Crystal, Space group, Case, Theory, Remark, Result, measured
NdPd2Sn2, I4/mmm, [100] axis strained uniaxially by -3%, DFT-HSE06, -, largest atomic spin magnetic moment 3.098 μB, -
Y3InN, Pm-3m, -, DFT-PBEsol, -, isotropic aggregate VP 5.551 km/s; transverse acoustic velocity vT in polycrystalline form 3.392 km/s; Debye temperature derived from elastic moduli 400.6 K, -
NbCu7, Fm-3m, -, DFT-r2SCAN, -, electronic density of states near the Fermi level (within about 0.2 eV) 0.428 states/eV per atom; near-EF spin polarization 37.46 %; largest atomic spin magnetic moment 0.943 μB, -
Pb4H6Cl10Si4, P-1, P = 1.5 GPa, DFT (LDA), doubtful, hole eff. mass (directional harmonic avg.) 4.659 m0, -
LaHO2, P21/m, -, DFT-HSE06, -, calculated Eg^dir 5.715 eV, -
coesite (SiO2), -, -, DFT-HSE06, -, formation energy -2.94 eV/atom, "formation enthalpy -3.1286 eV/atom (coesite, 298 K)"
Pb4SSeTe2, Fmmm, -, DFT-r2SCAN, -, formation energy -0.57 eV/atom, -
AlGa3PAs2Sb, P1, -, GFN1-xTB (tight binding), -, volume 24.1 Å³ per atom, -
CdSiO3, R-3, -, DFT-PBEsol, -, volume 10.4 Å³ per atom, "CdSiO3 (P21/c): volume 12.62 Å³/atom (293 K, diffraction)"
Nb2Mg, I4/mmm, -, DFT-PBEsol, -, calculated band gap Eg 0.00 eV, -
ZrNb2Si3Ge3, C2, -, DFT-HSE06, -, formation energy -0.52 eV/atom, -
TiS2, -, sheet, DFT (LDA), doubtful, work function Φ 5.86 eV, -
HfMnO4, P21/c, -, r2SCAN+rVV10, -, largest atomic spin magnetic moment 2.795 μB, -
LiBSe2, I-42d, [001] axis strained uniaxially by -0.5%, DFT-HSE06, -, volume 17.5 Å³ per atom, -
Tl3TeO3F3, R3, -, DFT (LDA), -, volume 17.4 Å³ per atom, -
Al7PAs6, R3m, -, DFT (LDA), -, electron effective mass m* 0.38 m0, -